Simulation summary

With HSE06, we obtain for β1-trinickel silicide a bulk modulus K of 235 GPa.

With HSE06, we obtain for parascandolaite (potassium magnesium trifluoride) a bulk modulus K of 73 GPa. In the lab, KMgF3 (Pm-3m) shows a bulk modulus of 75.1 GPa (adiabatic).

Calculations on scheelite-type BaWO4 [I41/a] with revPBE+D3 yield a bulk modulus K of 56 GPa. When it is measured, the bulk modulus is 57 GPa.

Calculations on B27 iron monoboride with r2SCAN yield a bulk modulus K of 237 GPa. Measurements on FeB (Pnma) find a bulk modulus of 248 GPa (powder, X-ray diffraction in a diamond anvil cell to 24 GPa).

Calculations on chalcopyrite cadmium silicon phosphide with AM05 yield a bulk modulus K of 81 GPa. As measured, CdSiP2 (I-42d) has a bulk modulus of 97 GPa (chalcopyrite).

With PET-MAD, Reuss's bound at 300 K, on a structure that the potential relaxed and DFT didn't, we obtain for bcc niobium metal a bulk modulus K of 109 GPa. In the lab, Nb (Im-3m) shows a bulk modulus of 163.78 GPa (298 K).

With r2SCAN+rVV10, we obtain for dimorphite (As4S3) [Pnma] a bulk modulus K of 11 GPa. Experiment gives it a bulk modulus of 17 GPa (dimorphite, static compression).

Calculations on cubic niobium stannide with PBEsol yield a bulk modulus K of 178 GPa. In experiments on Nb3Sn (Pm-3n), the bulk modulus is 160 GPa (300 K).

Calculations on NiO (nickel monoxide) [Fm-3m] with r2SCAN0 yield a bulk modulus K of 226 GPa. Measurements on it find a bulk modulus of 199 GPa (bunsenite, isothermal, XRD compression).

With LDA, we obtain for skutterudite LaRu4Sb12 a bulk modulus K of 113 GPa. As measured, LaRu4Sb12 (Im-3) has a bulk modulus of 98 GPa (filled skutterudite).

With PBE0, we obtain for hexagonal gallium(II) sulfide a bulk modulus K of 16 GPa. Measurements on it find a bulk modulus of 37 GPa.

Calculations on strontianite (strontium carbonate) [Pnma] with vdW-DF2, Reuss's bound, as under hydrostatic pressure yield a bulk modulus K of 58 GPa. As measured, SrCO3 (Pnma) has a bulk modulus of 58 GPa (strontianite, isothermal, pressure derivative assumed 4, DAC compression).

With PBE0, we obtain for CaB6 (calcium hexaboride) [Pm-3m] a bulk modulus K of 156 GPa. As measured, CaB6 (Pm-3m) has a bulk modulus of 170 GPa (powder, synchrotron XRD in a diamond anvil cell at room temperature).

Calculations on chalcopyrite AgGaS2 [I-42d] with vdW-DF-cx yield a bulk modulus K of 69 GPa. In experiments on it, the bulk modulus is 60 GPa (isothermal, static compression).

With LDA, we obtain for w-indium(III) nitride a bulk modulus K of 147 GPa. Experiment gives InN (P63mc) a bulk modulus of 144 GPa (wurtzite, X-ray diffraction).

With PBE, we obtain for perovskite sodium magnesium fluoride [Pnma] a bulk modulus K of 67 GPa. Experimentally, NaMgF3 (Pnma) has a bulk modulus of 75.7 GPa (orthorhombic perovskite, single crystal, 298 K, adiabatic).

With HSE06+D3, we obtain for Ti2InC [P63/mmc] a bulk modulus K of 162 GPa. In experiments on it, the bulk modulus is 148 GPa (MAX phase).

Calculations on α-zirconium with revTPSS yield a bulk modulus K of 99 GPa. As measured, it has a bulk modulus of 92 GPa (hcp (alpha), 300 K, XRD P-V-T data).

Calculations on antifluorite magnesium stannide with RPBE yield a bulk modulus K of 38 GPa. Experimentally, Mg2Sn (Fm-3m) has a bulk modulus of 41 GPa.

With PBEsol, Reuss's bound, as under hydrostatic pressure, we obtain for Li2B4O7 [I41cd] a bulk modulus K of 33 GPa.

With r2SCAN+rVV10, we obtain for 2H-molybdenum diselenide [P63/mmc] a bulk modulus K of 50 GPa. In the lab, MoSe2 (P63/mmc) shows a bulk modulus of 45.7 GPa (2H, high-pressure X-ray diffraction).

With HSE06, we obtain for uvarovite (Ca3Cr2Si3O12) a bulk modulus K of 160 GPa. Measurements on Ca3Cr2Si3O12 (Ia-3d) find a bulk modulus of 155 GPa (uvarovite, powder, 298 K, Birch fit with B' fixed at 5, high-pressure X-ray diffraction).

With BLYP, Reuss's bound, as under hydrostatic pressure, we obtain for AlO(OH) [Pmn21] a bulk modulus K of 104 GPa. In experiments on it, the bulk modulus is 152 GPa (powder, static compression).

With AFQMC, under hydrostatic pressure, we obtain for euclase (BeAlSiO4(OH)) (on the r2SCAN structure) (remark: in a supercell of 36 atoms, carried to the infinite crystal by the RPA) a bulk modulus K of 156 GPa. When it is measured, the bulk modulus is 159 GPa (euclase, single crystal, isothermal, pressure derivative assumed 4, static compression).

With BLYP, we obtain for niobium tin carbide MAX phase a bulk modulus K of 136 GPa. Experiment gives it a bulk modulus of 180 GPa (MAX phase).

With r2SCAN, we obtain for zinc-blende aluminum antimonide a bulk modulus K of 56 GPa. Experiment gives AlSb (F-43m) a bulk modulus of 59.2 GPa.

Calculations on monoclinic Cu2GeS3 [Cc] with r2SCAN yield a bulk modulus K of 82 GPa.

With PET-OMat, Reuss's bound at 300 K, on a structure that the potential relaxed and DFT didn't, we obtain for Cs2KMnF6 [Fm-3m] a bulk modulus K of 26 GPa.

With vdW-DF-cx, we obtain for AlB2-type ScB2 [P6/mmm] a bulk modulus K of 196 GPa. In the lab, it shows a bulk modulus of 196 GPa (powder, high-pressure X-ray diffraction).

Calculations on Cd2SiO4 (cadmium orthosilicate) [Fddd] with LDA yield a bulk modulus K of 139 GPa. Experiment gives it a bulk modulus of 119.2 GPa (single crystal, 298 K, single-crystal X-ray diffraction in a diamond-anvil cell to 9.51 GPa).

With MS2, we obtain for zinc-blende cuprous iodide a bulk modulus K of 44 GPa. In experiments on CuI (F-43m), the bulk modulus is 36.6 GPa (powder, high-pressure neutron diffraction).

Calculations on rhombohedral bismuth(III) telluride [R-3m] with optB88-vdW, Reuss's bound, as under hydrostatic pressure yield a bulk modulus K of 26 GPa. Experimentally, it has a bulk modulus of 32.5 GPa (alpha, rhombohedral tetradymite).